Computed values

hexagonal aluminum [P6/mmm] by EAM (force field) → lowest optical phonon at the zone centre (negative if imaginary) 33.31 cm⁻¹
cubic Ni<sub>2</sub>AlSi [Fm-3m] by SevenNet-l3i5 (machine-learned potential) → volume 11.5 Å³/atom
trigonal InGa<sub>5</sub>P<sub>5</sub>Sb [P3m1] by DFT (r2SCAN) → formation energy -0.38 eV/atom
monoclinic Li<sub>2</sub>In<sub>2</sub>TeSe<sub>3</sub> [C2] by B1WC → theoretical smallest direct gap 2.329 eV
3C-SiC [F-43m], +1.5% biaxial strain in the (111) plane by LAK → theoretical smallest direct gap 5.397 eV [lab value: unstrained SiC (cubic, F-43m): smallest direct gap 6.0 eV (300 K)]
rhombohedral NaInS<sub>2</sub> [R3m], on the lattice of NaScS2 by hybrid DFT (HSE06) → theoretical band gap 2.82 eV [lab value: unstrained NaInS2 (R-3m): band gap 2.3 eV]
Zr2InSn [P4/mmm] by hybrid DFT (HSE06) (remark: without LO-TO splitting) → highest zone-center phonon 200 cm-1
monoclinic Y<sub>2</sub>In<sub>2</sub>Se [C2/m] by r²SCAN+SOC → theoretical band gap 0.00 eV
wurtzite InP [P63mc], +3% shear strain between [11-20] and [0001] by DFT (r2SCAN) → theoretical smallest direct gap 1.048 eV [lab value: InP (P63mc): band gap 1.42 eV (nanostructure, 300 K, photoluminescence)]
CdSc2SeTe3 [P1] by PET-OMat-S (machine-learned potential) → shear modulus (Hill average) 6.45 GPa, Young's modulus (Hill average) 17.22 GPa, Poisson's ratio (Hill average) 0.334, longitudinal speed of sound in a polycrystal 2.441 km/s, transverse speed of sound in a polycrystal 1.219 km/s, elastic Debye temperature 123.0 K
cubic CuPd<sub>2</sub>Sn [Fm-3m] by BEEF-vdW (remark: without LO-TO splitting) → highest zone-center phonon 166 cm-1
tetragonal Sr<sub>2</sub>LaAgF<sub>8</sub> [I4/mmm] by DFT (r2SCAN) (remark: without LO-TO splitting) → highest zone-center phonon 403 cm-1
tetragonal Ti<sub>2</sub>Pt<sub>2</sub>NiCuAl<sub>2</sub> [P-4m2], at 10 GPa by hybrid DFT (HSE06) → lowest optical phonon at the zone centre (negative if imaginary) 55.92 cm⁻¹
B3 beryllium telluride, -1% uniaxial strain along [001] by PET-MAD-S 1.6 (machine-learned potential) → volume 22.6 Å³/atom
tetragonal NbRh<sub>4</sub>Al<sub>5</sub> [P4/mmm] by MACE-MPA-0 (machine-learned potential) → formation energy -0.94 eV/atom
monoclinic HfZrSi<sub>4</sub>C<sub>6</sub> [Cm] by DFT (r2SCAN) → hole mass (harmonic mean over directions) 0.862 m_e, highest zone-centre vibration of the computed cell 799.2 cm⁻¹, energy of mixing from HfSi2C3 and ZrSi2C3 in the Imm2 structure 0.476 meV/atom
Rb2Ag2SeTe [P-6m2], -2% biaxial strain in the (10-10) plane by DFT (PBEsol) → lowest optical phonon at the zone centre (negative if imaginary) 39.39 cm⁻¹
chalcopyrite copper gallium telluride [I-42d] by PET-OMat-S (machine-learned potential) → mean lattice thermal conductivity at 300 K 8.013 W/(m K), lattice thermal conductivity across the c axis at 300 K 8.105 W/(m K), lattice thermal conductivity along the c axis at 300 K 7.828 W/(m K), mean lattice thermal conductivity at 300 K with a single isotope of each element 8.152 W/(m K) [lab value: thermal conductivity 0.064 W/(cm K) (chalcopyrite), thermal conductivity 6.7 W/(m K) (300 K, less the electrons' part, lattice part)]
monoclinic Co<sub>2</sub>PdPtNi<sub>8</sub> [C2/m] by rVV10 → magnetic moment 0.78 μB/atom
Ag3NbS2TeSe [Cm], -2% biaxial strain in the (001) plane by DFT (PBEsol) → volume 26.7 Å³/atom
tetragonal In<sub>2</sub>GaP<sub>3</sub> [I-4m2], at 2 GPa by GW (G₀W₀@r²SCAN) → theoretical smallest direct gap 1.825 eV
tetragonal Mg<sub>3</sub>TiIr<sub>4</sub> [P4/mmm] by LAK → volume 14.9 Å³/atom
tetragonal Y<sub>2</sub>FeNi [P4/mmm] by DFT (r2SCAN) → density of states within about 0.4 eV of the Fermi level 0.866 states/eV per atom, spin polarisation near the Fermi level -28.69 %, highest zone-centre vibration of the computed cell 192.2 cm⁻¹, largest spin moment on one atom 2.591 μB
tetragonal Mg<sub>9</sub>InAl<sub>2</sub> [P4/mmm] by DFT (r2SCAN) → density 2.541 g/cm³, mean distance to the nearest neighbour 3.074 Å, lattice constant a 4.379 Å, lattice constant c 13.21 Å, mean distance from the Al site to its 12 nearest neighbours 3.082 Å